Calculated properties

crystal, symmetry, system, method, remark, result, experimental value
Mo4CoNb, "Cmmm, no. 65", fixed NbWMo4 cell, GGA-PBEsol, -, lowest Γ-point phonon frequency excluding acoustic modes (imaginary reported as negative) 131.8 1/cm, -
VPd2Cu, P4/mmm, -, PET-OMAD-S (machine-learned potential), -, Hill shear modulus 76.47 GPa; Hill-averaged Young's modulus 202.1 GPa; elastic modulus C11 302.1 GPa; elastic modulus C12 101.4 GPa; elastic modulus C13 162.3 GPa; elastic modulus C33 241.3 GPa, -
Sn2AuPd, "P-3m1, no. 164", -, HSE, doubtful, average Fermi velocity 11.97 10⁵ m/s, -
PbBaTe2, "R3m, no. 160", -, r²SCAN, without LO-TO splitting, ω_max(Γ) 109 1/cm, -
ScCuS2, "I-42d, no. 122", fixed CuInS2 cell, HSE, -, avg. NN distance rNN 2.389 angstrom; avg. NN distance at the Sc site (4 neighbors) 2.453 angstrom, -
AgAuCaGe2, "I-4m2, no. 119", fixed CaAuCuGe2 cell, optB88-vdW, -, DOS within ~0.2 eV of EF 0.269 states/eV per atom, -
Zr3GeO8, "Pmmm, no. 47", -, r²SCAN+D3(BJ), -, hole conductivity effective mass (directional harmonic mean) 2.129 mₑ, -
AlInSrTe4, "P4/nbm, no. 125", -, r²SCANh+SOC, -, volume 35.6 Å³/atom, -
BaSrBi2O2Te3, Cm, -, MACE-MPA-0 (machine-learned potential), -, "Hill shear modulus 16.67 GPa; Hill-averaged Young's modulus 41.75 GPa; νH 0.253; longitudinal wave velocity of the polycrystalline aggregate 2.807 km/s; speed of sound (shear waves, polycrystal) 1.615 km/s; ΘD (elastic) 170.8 K", -
ordered BaSrTiTe3.5Se0.5, "P1, no. 1", external pressure of 2 GPa, MACE-MPA-0+D3(BJ) (machine-learned potential), without LO-TO splitting, ω_max(Γ) 328 1/cm, -
wurtz-stannite Cu2MgSiS4, -, biaxially strained by -1.2% in the (010) plane, GGA-PBEsol, -, volume 18.1 Å³/atom, "unstrained Cu2MgSiS4 (Pmn21): volume = 18.83 Å³/atom (293 K, diffraction)"
ZnMo2Ti3, "Cmmm, no. 65", -, r²SCAN, -, electron-phonon resistivity at 300 K 30.5 μΩ-cm, -
SnPdPt, "C2/m, no. 12", -, GGA-PBEsol, -, "DOS within ~0.2 eV of EF 0.475 states/eV per atom; Hill shear modulus 38.78 GPa; Hill-averaged Young's modulus 107.9 GPa; νH 0.391; longitudinal wave velocity of the polycrystalline aggregate 3.941 km/s; speed of sound (shear waves, polycrystal) 1.670 km/s", -
YTiB4, Immm, on the lattice of YZrB4, r²SCAN, -, electron-phonon resistivity at 300 K 17.2 μΩ-cm, -
SiGe2, "Cm, no. 8", -, HSE, -, calculated E_gap 1.05 eV, -
Mo3Rh2Cu3, P-4m2, -, WC, -, DOS within ~0.2 eV of EF 0.795 states/eV per atom, -
LaRuP, P4/nmm, -, GGA-PBEsol, -, volume 20.8 Å³/atom, -
NiBaGe, "P4/nmm, no. 129", -, GGA-PBEsol, doubtful: two programs disagree under PBEsol, (ρλ)_c 58.98 10⁻¹⁶ Ω m², -
2H-TaS2, "P63/mmc, no. 194", "ε_[11-20] = +1.5%, uniaxial", rVV10, -, DOS within ~0.2 eV of EF 0.838 states/eV per atom; strain energy 2.155 meV/atom; tension-positive uniaxial stress 2.318 GPa, -
CdI2-type GeI2, P-3m1, +1.5% biaxial strain in the (0001) plane, rVV10, without LO-TO splitting, ω_max(Γ) 156 1/cm, -
PdMoTa2, "P4/mmm, no. 123", -, MS2, -, DOS within ~0.2 eV of EF 0.825 states/eV per atom; average Fermi velocity 4.210 10⁵ m/s, -
LiYLa4S8, "I-4, no. 82", -, GGA-PBEsol, -, volume 21.9 Å³/atom, -
GaZn2Ca3, "P4/mmm, no. 123", -, r²SCAN+SOC, -, DOS within ~0.2 eV of EF 0.484 states/eV per atom, -
IrPTe, "P213, no. 198", -, GGA-PBEsol, -, "elastic modulus C44 89.25 GPa; νH 0.245; longitudinal wave velocity of the polycrystalline aggregate 5.470 km/s; speed of sound (shear waves, polycrystal) 3.177 km/s; ΘD (elastic) 398.8 K", -